crystal	space group	case	method	remark	calculated widest gap near the Fermi level [eV]	measured
sillimanite (Al$_{2}$SiO$_{5}$)	Pnma	substitutional Fe impurity at the Al site (6-fold site), 1 in every 8 substituted	WC	doubtful	1.089	undoped Al2SiO5 (Pnma): band gap = 9.1 eV (single crystal, XPS valence edge plus core-level electron energy loss onset)